With HSE06, we obtain for Cr1 Fe3 Pd12 (space group P4/mmm, #123) a computed band gap of 0.00 eV.

With r²SCAN, we obtain for Na2In2B2P4O16(OH)2 (space group P21/c) a volume of 11.2 Å³ per atom. As measured, it has a volume of 11.17 Å³/atom (diffraction).

Calculations on Mn3NiAl4 (space group P4/mmm) with r²SCAN yield a nearest neighbours (Ni–Al) of 2.48 Å and a nearest neighbours (Mn–Al) of 2.65 Å.

With r2SCAN+U shifted to the HSE06 gap, we obtain for Co1 F6 Ru1 (space group P1, #1) a computed onset above band gap of 0.05 eV, an onset of direct absorption at 10 per μm of 3.58 eV, a direct absorption at 589 nm of 0.00 per μm and an efficiency of an ideal solar cell 0.5 μm thick by direct absorption of 4.6 %.

With r2SCAN+rVV10, we obtain for C12H12BrNO5 (space group P21) a nearest neighbours (H–O) of 0.97 Å, a nearest neighbours (C–H) of 1.08 Å, a nearest neighbours (C–O) of 1.21 Å, a nearest neighbours (O–N) of 1.23 Å, a nearest neighbours (C–C) of 1.35 Å and a nearest neighbours (C–Br) of 1.90 Å.

Calculations on As1 Ge1 P1 (space group P1, #1) with r2SCAN+rVV10 yield a hole density of states mass of 1.3 m_e, an effective density of valence states at 300 K of 3.5e+19 per cm³ and a distance to the next valence band of 0.91 eV.

Calculations on Br2 Ca1 Cl1 Rb1 (space group P4/mbm, #127) with r2SCAN+rVV10 shifted to the HSE06 gap yield an onset of direct absorption at 1 per μm of 5.99 eV, a computed onset above band gap of 0.05 eV, an onset of direct absorption at 10 per μm of 6.56 eV, a direct absorption at 589 nm of 0.00 per μm and an efficiency of an ideal solar cell 0.5 μm thick by direct absorption of 0.0 %.

Calculations on Na2BeSiSe4 (space group I-4) with r²SCAN yield a mean electron effective mass of 0.55 electron masses.